| compound | symmetry | system | measured | functional | cell volume per atom [Å³/atom] |
|---|---|---|---|---|---|
| LiAgGa<sub>2</sub>S<sub>4</sub> | I-42m, No. 121 | +2.4% (001) biaxial strain | - | PBEsol | 20.5 |
| TiSnS4 | Imma | at 2 GPa | - | PBEsol | 20.3 |
| ordered Sc<sub>0.5</sub>In<sub>0.5</sub>N | C2/m, No. 12 | -2% (001) biaxial strain | - | PBEsol | 11.6 |
| CuO | P4<sub>2</sub>/mmc, No. 131 | +0.75% (001) biaxial strain | unstrained CuO (C2/c): volume = 10.11 Å³/atom (diffraction) | PBE | 11.4 |
| Na<sub>2</sub>NiInF<sub>7</sub> | Imma, No. 74 | - | - | PBE+U | 13.9 |
| VNbC<sub>2</sub> | R-3m, No. 166 | - | - | PET-OMAD-S (machine-learned potential) | 9.9 |
| WReO<sub>6</sub> | P4/mmm, No. 123 | under uniaxial strain of +2% in the [001] direction | - | PBEsol | 13.8 |
| Al3AsSb2 | P3m1 | - | - | PBEsol | 27.1 |
| CuSe | F-43m, No. 216 | - | CuSe (P63/mmc): volume = 19.31 Å³/atom (diffraction) | PBE+D4 | 20.3 |
| ordered Ge<sub>0.25</sub>Si<sub>0.75</sub>O<sub>2</sub> | C2, No. 5 | under uniaxial strain of +2.4% in the [010] direction | - | SevenNet-l3i5+D3(BJ) (machine-learned potential) | 14.3 |
| low quartz (SiO<sub>2</sub>) | - | under uniaxial strain of +0.75% in the [0001] direction | unstrained SiO2 (P3221): volume = 12.55 Å³/atom (diffraction) | MACE-MPA-0 (machine-learned potential) | 13.4 |
| ordered Si<sub>0.5</sub>Ge<sub>2.5</sub>N<sub>4</sub> | R-3m, No. 166 | - | - | MACE-MPA-0 (machine-learned potential) | 9.9 |
| GaAlP2 | Pmn21 | - | - | PBE | 20.9 |
| TaWRu<sub>2</sub> | Pmmm, No. 47 | external pressure of 20 GPa | - | PET-OMat-S (machine-learned potential) | 14.5 |
| GaAl<sub>2</sub>As<sub>3</sub> | P3m1, No. 156 | - | - | r2SCAN | 22.9 |
| gamma-Si3N4 | Fd-3m | -1.6% biaxial strain in the (110) plane | unstrained Si3N4 (P63/m): volume = 10.42 Å³/atom (diffraction) | r2SCAN | 8.0 |